## Ca3MgCu2 [P4/mmm, tetragonal]
PBEsol results
mean density of states in a window of roughly ±0.4 eV centred on EF: 0.731 states/eV per atom
maximum phonon frequency at Γ (simulation cell): 209.5 cm^-1

## PdTe5 [P2/m]
r²SCAN results
a-axis lattice constant: 5.199 Å
b-axis length: 4.159 Å
lattice constant c: 8.208 Å
mass density: 6.964 g/cm3
mean nearest-neighbor separation: 2.787 Å
angle β between the conventional lattice vectors a and c: 90.00 deg

## Ga2AlP2As [Imm2, orthorhombic]
r²SCAN results
remark: without LO-TO splitting
highest phonon wavenumber at q = 0 (without LO–TO splitting): 432 cm^-1

## Ra2ZrSnO6 [Fm-3m, cubic], +1% biaxial strain in the (001) plane
MN15-L results
computed bandgap energy: 4.88 eV

## CaN2 [I4/mmm], on the lattice of SrN2
r²SCAN results
ρλ perpendicular to the c-axis: 16.11 10⁻¹⁶ Ω m²
(ρλ)_c: 7.704 10⁻¹⁶ Ω m²

## CuCoZnGa [F-43m, cubic]
MACE-MPA-0 (machine-learned potential) results
bulk modulus: 141 GPa

## Mo [Im-3m], +0.5% uniaxial strain along [110]
revTPSS results
mean density of states in a window of roughly ±0.2 eV centred on EF: 0.611 states/eV per atom
Fermi-surface average of vF: 7.987 10⁵ m/s
Drude plasma energy ħω_p averaged over directions: 8.552 eV
orientation-averaged ρλ product: 6.186 10⁻¹⁶ Ω m²
experiment: Mo (Im-3m): product of resistivity and mean free path 7.7 10⁻¹⁶ Ω m² (film, 295 K, by Fuchs' model, Fuchs-Sondheimer fit of resistivity against thickness); unstrained Mo (Im-3m): plasma energy 7.5 eV

## Ge3Bi2Se2Te4 [R3m]
r2SCAN+rVV10 results
remark: doubtful: the gap is so narrow that the bands may be crossed or inverted
computed bandgap energy: 0.04 eV

## In2Ga3PAs4 [R3m, rhombohedral]
HSE06 results
computed direct band gap: 0.766 eV
direction-averaged hole mass mh (harmonic mean): 0.141 m_0

## Ba4ZnCuO6 [C2/m]
PBEsol+SOC results
largest atomic spin magnetic moment: 0.466 μB
maximum absolute site-resolved orbital moment m_orb: 0.021 μB

## CaAg4P2 [Cmmm, orthorhombic], +0.8% biaxial strain in the (001) plane
HSE06 results
lowest zone-center optical phonon frequency (negative if imaginary): 65.15 cm^-1

## IrPt3Rh4 [R-3m], at 1.5 GPa
r2SCAN+SOC results
volume: 14.3 A^3/atom

## ilmenite zinc metastannate
GW (G₀W₀@r2SCAN) results
computed direct band gap: 3.587 eV
experiment: band gap 3.7 eV (powder, optical absorption)

## NiCoO2 [R-3m], +3.6% biaxial strain in the (0001) plane
LDA results
remark: without LO-TO splitting
highest phonon wavenumber at q = 0 (without LO–TO splitting): 744 cm^-1

## AlRu2B2 [P4/mbm, tetragonal]
AM05 results
mean density of states in a window of roughly ±0.2 eV centred on EF: 0.395 states/eV per atom

## ScY2LuO6 [P3m1]
AM05 results
computed direct band gap: 4.196 eV

## Sn2Pb9Si [P3m1, trigonal]
HISS results
computed bandgap energy: 0.00 eV

## ScPd2Ag [P4/mmm, tetragonal]
HSE06 results
mean density of states in a window of roughly ±0.2 eV centred on EF: 0.212 states/eV per atom
Fermi-surface average of vF: 3.749 10⁵ m/s

## CdHg5Se2Te4 [Cm, monoclinic], at 1 GPa
sX-LDA results
computed bandgap energy: 0.00 eV

## As4Se2S [R-3m, rhombohedral], at 1.5 GPa
HSE06+D3(BJ) results
volume: 20.1 A^3/atom

## Ca2GaIO6 [R3, rhombohedral]
r²SCAN results
volume: 14.8 A^3/atom

## Ag2Cu3Al3 [R32, rhombohedral]
HSE06 results
remark: without LO-TO splitting
highest phonon wavenumber at q = 0 (without LO–TO splitting): 331 cm^-1

## VMoSi2C4 [P3m1]
LDA results
mean density of states in a window of roughly ±0.2 eV centred on EF: 0.450 states/eV per atom

## HfZrCu [P4/mmm, tetragonal]
PBEsol results
intrinsic resistivity at 300 K: 31.3 μΩ-cm